## lambda-ditantalum pentoxide
r2SCANh results
volume: 12.2 Å³/atom
expt.: Ta2O5 (Pmmm): volume 12.73 Å³/atom (diffraction)

## orthorhombic TbNiAl2 (space group Cmcm, orthorhombic)
PBEsol results
volume: 17.4 Å³/atom